DFT results

[LAK] CoV (Pm-3m), +0.5% uniaxial strain along [110]: volume per atom = 12.8 Å^3/atom
[SevenNet-0 (machine-learned potential)] Ta2TiSi2C5 (#156): volume per atom = 12.3 Å^3/atom
[HSE06+D3] C10H6S2 (#2): volume per atom = 11.6 Å^3/atom [measured: volume 11.80 Å³/atom (298 K, diffraction)]
[WC] SrCa3O4 (Pm-3m): volume per atom = 14.5 Å^3/atom
[BLYP] CuHg2GaS4 (#121): volume per atom = 24.5 Å^3/atom
[r2SCAN] CdTiO3 (Pnma): volume per atom = 11.1 Å^3/atom [measured: CdTiO3 (Pna21): volume 11.03 Å³/atom (diffraction)]
[PET-OMat-S (machine-learned potential)] HgBe7S6Se2 (P3m1): volume per atom = 16.5 Å^3/atom
[SevenNet-l3i5 (machine-learned potential)] Pd3Sn7 (#229): volume per atom = 23.0 Å^3/atom
[r2SCAN] RhBiSe (#198), biaxial ε∥ = +1%, (111) plane: volume per atom = 21.5 Å^3/atom
[PET-OMat-S (machine-learned potential)] TaCo5 (C2/m): volume per atom = 11.8 Å^3/atom
[PET-OMat-S (machine-learned potential)] IrNiCu2 (C2/m): volume per atom = 12.3 Å^3/atom
[LDA] UFeSe3 (#63) (remark: doubtful): volume per atom = 17.8 Å^3/atom
[PBEsol] Hf2Si (I4/mcm): volume per atom = 18.1 Å^3/atom
[r2SCAN+D4] C6H6S6 (P21/c), +1.6% uniaxial strain along [010]: volume per atom = 13.5 Å^3/atom [measured: unstrained C6H6S6 (P21/c): volume 14.51 Å³/atom (293 K, diffraction)]
[SG4] BeHg4Se3S2 (#44): volume per atom = 24.7 Å^3/atom
[PET-OMat-S (machine-learned potential)] Mg4SSe2Te (#40): volume per atom = 27.7 Å^3/atom